Simulation summary

When Mg2ZrTiS6 in R3 is calculated with GW (G0W0@PBE), the calculated band gap is 2.11 eV.
Experimentally, PbFCl (P4/nmm) at ambient pressure has a band gap of 5.2 eV (single crystal, reflection spectroscopy). When matlockite PbFCl (P = 6 GPa) is calculated with PBE0@PBE, the calculated band gap is 5.09 eV.
When Al2B2N3P in Pmm2 is calculated with HSE06@PBE, the calculated band gap is 1.86 eV.
We ran DFT (r2SCAN) on delafossite LaCuO2 in R-3m (+0.75% biaxial strain in the (0001) plane) and found that its calculated band gap is 2.66 eV.
We ran DFT (r2SCAN) on SrAl2ZrO6 in P4/mmm (P = 4 GPa) and found that its calculated band gap is 2.14 eV.
We ran DFT (PBEsol) on Sc2YN3 in P-3m1 ((0001) plane strained biaxially by -0.5%) and found that its calculated band gap is 0.00 eV.
When SiC (P63mc) is measured, the band gap is 3.26 eV (4H, below 5 K). We ran PW91 on 4H-SiC and found that its calculated band gap is 2.26 eV.
When LaCuS2 in P21/c (uniaxially strained by -1% along [010]) is calculated with DFT (PBE), the calculated band gap is 1.36 eV.
We ran DFT-LDA on RbKH4N2 in Pm and found that its calculated band gap is 2.10 eV.
When PbTiO2S in P4/mmm is calculated with hybrid DFT (HSE06), the calculated band gap is 0.80 eV.
We ran DFT (PBEsol) on ordered Sc0.5In0.5N in P4/mmm (+3% [001] uniaxial strain, lateral dimensions fixed) and found that its calculated band gap is 0.36 eV.
When Pb2HfSnO6 in P4/mmm (P = 20 GPa) is calculated with DFT-LDA, the calculated band gap is 2.49 eV.
Experimentally, unstrained AlSb (sphalerite, F-43m) has a band gap of 1.6 eV (298 K). We ran HSE06@PBE on wurtzite AlSb in P63mc (-2.25% [0001] uniaxial strain, lateral dimensions fixed) and found that its calculated band gap is 1.45 eV.
We ran HSE06@PBE on BiSbS3 in R3m and found that its calculated band gap is 0.81 eV.
When In3Ga3As5Sb in Pm (+0.75% shear, axes [001] and [010]) is calculated with DFT (PBE), the calculated band gap is 0.00 eV.
When NaY2FeO6 in R-3 (uniaxially strained by +1.5% along [0001]) is calculated with PBEsol+U, the calculated band gap is 1.22 eV.
Measurements on unstrained Mn2AlB2 (Cmmm) find a band gap of 0 eV (metallic, no gap). When Mn2AlB2 MAB phase (uniaxially strained by +1.2% along [100]) is calculated with DFT (PBE), the calculated band gap is 0.00 eV.
When CaLaSn6 in P4/mmm is calculated with DFT (PBEsol), the calculated band gap is 0.00 eV.
When ordered HgS0.5Se0.5 in P63mc is calculated with PBEsol0, the calculated band gap is 0.00 eV.
When Na4CuPdF8 in P-1 ((001) plane strained biaxially by +1.2%) is calculated with DFT (r2SCAN) (remark: doubtful), the calculated band gap is 1.26 eV.
As measured, In0.5Ga0.5N (alloy, wurtzite, P63mc) has a band gap of 1.75 eV (film, 295 K, optical absorption). When ordered In0.5Ga0.5N in R-3m is calculated with HSE03, the calculated band gap is 1.29 eV.
When GaY3N4 in P3m1 is calculated with DFT (PBE), the calculated band gap is 0.82 eV.
We ran PBE0 on GaAlAs2 in P3m1 and found that its calculated band gap is 1.97 eV.
Experiment gives CsMgCl3 (P63/mmc) a band gap of 8.5 eV. We ran optB88-vdW on hexagonal CsMgCl3 and found that its calculated band gap is 5.34 eV.